First-principles data

Compound, Space group, System, expt., Method, Remark, Phonon-limited basal-plane resistivity at 300 K [uOhm cm], 300 K lattice-scattering resistivity along c [uOhm cm], Electron-phonon interaction constant lambda, Average distance an electron travels between collisions at 300 K [nm]
Zr3Rh2AuAl3, P-62m, -, -, DFT (r2SCAN), -, 153.2, 11.78, 0.248, 13.29
BaZn3Al4, P4/mmm, lattice parameters set to CaZn3Al4 values, -, DFT (r2SCAN), -, 7.026, 31.54, 0.258, 17.55
MgZr2Cu, P4mm, -, -, DFT (r2SCAN), -, 24.52, 26.57, 0.309, 7.894
Ca2PdN2, I4/mmm, -, -, DFT (PBEsol), -, 36.93, 35.23, 0.389, 4.995
Ti2AlN, P63/mmc, -, "resistivity 35.002 μΩ cm (MAX phase, polycrystal, conductivity of a pellet), resistivity 25 μΩ cm (MAX phase, 300 K, residual resistivity ratio 8.5)", DFT (r2SCAN), -, 16.21, 24.35, 0.281, 8.132
Ca2AuAl7, P4mm, -, -, DFT (r2SCAN), -, 10.49, 109.7, 0.245, 16.28
Ti3C2Ge MAX phase, -, +1.6% biaxial strain parallel to (0001), "unstrained Ti3C2Ge (MAX phase, P63/mmc): resistivity 28 μΩ cm (300 K, residual resistivity ratio 5.6); unstrained Ti3C2Ge (P63/mmc): resistivity 26 μΩ cm (295 K)", DFT (r2SCAN), -, 16.52, 22.32, 0.280, 9.261
MgSc2Zr, P4/mmm, -, -, DFT (r2SCAN), -, 45.57, 104.3, 0.552, 4.717
Y2HfN3, P-3m1, -, -, DFT (r2SCAN), -, 14.41, 18.18, 0.380, 10.83
PtAg5, P-6m2, -, -, DFT (r2SCAN), -, 2.319, 4.734, 0.185, 39.18
NbB4, P63/mmc, -, -, DFT (r2SCAN), -, 35.30, 8.458, 0.502, 6.926
PdRh2Pt, I-4m2, -, -, DFT (r2SCAN), -, 9.001, 15.98, 0.385, 5.605
AgIrCu, P4/nmm, -, -, DFT (r2SCAN), -, 15.52, 55.77, 0.507, 4.805
TaWMoAs3, R3, lattice parameters set to TaWMoP3 values, -, DFT (PBEsol), -, 17.70, 8.623, 0.266, 8.931
Hf2GaN, R3m, -, -, DFT (r2SCAN), -, 19.67, 39.01, 0.390, 7.164
Nb5WC3, P3m1, -, -, DFT (r2SCAN), -, 23.35, 19.34, 0.265, 10.44
RuCu, I41/amd, -, -, DFT (r2SCAN), -, 22.91, 36.29, 0.645, 2.832
SrNiGe, P4/nmm, -, -, DFT (r2SCAN), -, 46.52, 116.0, 0.775, 2.959
PtPdNi2Si2, P4mm, uniaxially strained by +1.6% along [001], -, DFT (r2SCAN), -, 11.59, 15.01, 0.133, 23.09
Y3Ru2Cd, P4/mmm, lattice parameters set to Y3Ru2In values, -, DFT (r2SCAN), -, 14.91, 16.78, 0.346, 9.437
SrCa2Ag, P4mm, -, -, DFT (r2SCAN), -, 21.14, 17.77, 0.243, 11.04
ZrW2Mo2C5, P3m1, -, -, DFT (r2SCAN), -, 24.14, 92.75, 0.576, 7.651
Ti2NAs, R3m, -, -, DFT (r2SCAN), -, 21.66, 27.54, 0.149, 18.43
W3IrPt2, P4/mmm, -, -, DFT (r2SCAN), doubtful, 21.38, 55.15, 0.816, 5.569